Simulation summary

Crystal & Symmetry & System & Method & Remark & Result & measured \\
\hline
TiWO5 & Amm2, orthorhombic & (001) in-plane biaxial strain of -2.4% & PET-OMAD-S (machine-learned potential) & - & E_strain 23.37 meV/atom; average in-plane stress (σxx + σyy)/2 (tensile > 0) -11.52 GPa & - \\
B6P & R-3m, rhombohedral & - & DFT-r2SCAN & - & lowest Γ-point phonon frequency excluding acoustic modes (imaginary reported as negative) 343.2 cm⁻¹ & - \\
WS2 & P6_3/mmc, hexagonal & +1.5% uniaxial deformation along [1-100], cell otherwise fixed & GW (G₀W₀@PBE) & - & calculated electronic band gap 1.36 eV & unstrained WS2 (2H, P63/mmc): band gap 1.4 eV (bulk, indirect) \\
CdNiS2 & R3m, rhombohedral & - & DFT-r2SCAN & - & DOS near EF (about ±0.2 eV) 0.425 states/eV per atom; mean magnitude of the group velocity on the Fermi surface 3.217 10⁵ m/s; electron spin polarization in an energy window around EF -43.20 %; largest atomic spin magnetic moment 1.262 μ_B & - \\
ScTe2Bi3Se & R3m, rhombohedral & - & PBE+D3(BJ) & - & formation energy per atom -0.29 eV/atom & - \\
Ga5AlP6 & Cm, monoclinic & -3% strain applied along the [010] axis & DFT-PBE & - & atomic volume 20.5 Å³ per atom & - \\
BeCd3Se2Te2 & P3m1 & - & SevenNet-0 (machine-learned potential) & doubtful: the cell is unstable against strain in DFT & bulk modulus B0 39 GPa & - \\
LiCu3Mn2F12 & Cmmm, orthorhombic & - & PBE+U & - & magnetic moment 0.33 μB per atom & - \\
greenockite (CdS) & - & - & DFT-r2SCAN & - & calculated electronic band gap 1.65 eV & band gap 2.42 eV \\
ordered In0.75Ga0.25P & P-43m, cubic & - & MACE-MPA-0+D3(BJ) (machine-learned potential) & - & formation energy per atom -0.22 eV/atom & - \\
LaAlH6 & R-3m, rhombohedral & (0001) in-plane biaxial strain of -0.5% & DFT-PBEsol & - & lowest Γ-point phonon frequency excluding acoustic modes (imaginary reported as negative) -254.0 cm⁻¹ & - \\
GeSn2 & I-4m2, tetragonal & - & DFT-PBE & without LO-TO splitting & highest-frequency Γ mode without LO–TO splitting 204 cm⁻¹ & - \\
SrNbO2S & P4/mmm & - & MACE-MPA-0 (machine-learned potential) & - & bulk modulus B0 120 GPa & - \\
In3AlP4 & R3m & - & DFT-PBE & - & atomic volume 24.9 Å³ per atom & - \\
SmNi2Si3 & P6/mmm, hexagonal & - & PET-OMat-S (machine-learned potential) & - & formation energy per atom -0.61 eV/atom & - \\
HfZrMo4N6 & R3, rhombohedral & (0001) in-plane biaxial strain of -0.8% & PET-OMat-S (machine-learned potential) & - & atomic volume 10.6 Å³ per atom & - \\
BiVO4 & P-4m2, tetragonal & fixed BiSbO4 cell & DFT-PBE & - & DOS near EF (about ±0.2 eV) 0.526 states/eV per atom; electron spin polarization in an energy window around EF 50.44 %; largest atomic spin magnetic moment 0.639 μ_B & - \\
ordered AlTe0.5Se0.5 & R3m, rhombohedral & - & DFT (LDA) & - & C13 13.02 GPa; C33 38.93 GPa; C44 10.67 GPa; Voigt-Reuss-Hill Poisson ratio ν_VRH 0.253 & - \\
Na4LiCoO4 & Pmn2_1, orthorhombic & - & PBE+U & - & atomic volume 13.4 Å³ per atom & - \\
ordered Co2Si0.75Ge0.25 & Pm, monoclinic & (001) in-plane biaxial strain of +1.5% & MACE-MPA-0 (machine-learned potential) & - & E_strain 4.933 meV/atom; average in-plane stress (σxx + σyy)/2 (tensile > 0) 4.673 GPa & - \\
NbN & Fm-3m, cubic & - & DFT-r2SCAN & - & Voigt-Reuss-Hill Poisson ratio ν_VRH 0.327; polycrystalline longitudinal sound velocity 7.736 km s⁻¹; speed of sound (shear waves, polycrystal) 3.925 km s⁻¹; Debye temperature (elastic) 593.9 K & Poisson's ratio 0.26 (sound velocity), Debye temperature 363 K (calorimetric, heat capacity); NbN (hexagonal epsilon-NbN, P63/mmc): longitudinal speed of sound 8.77 km/s (ceramic, 300 K, ultrasonic interferometry), transverse speed of sound 4.91 km/s (ceramic, 300 K, ultrasonic interferometry) \\
fluorite MgF2 & - & - & DFT-r2SCAN & without LO-TO splitting & highest-frequency Γ mode without LO–TO splitting 416 cm⁻¹ & MgF2 (P42/mnm): highest zone-centre phonon 515 cm⁻¹ (polarized Raman scattering at room temperature) \\
CaCo3Si6 & Cmcm, orthorhombic & - & DFT-PBE & - & formation energy per atom -0.43 eV/atom & - \\
CaMg2Bi2 & P-3m1, trigonal & - & r²SCAN0 & - & calculated electronic band gap 2.01 eV & - \\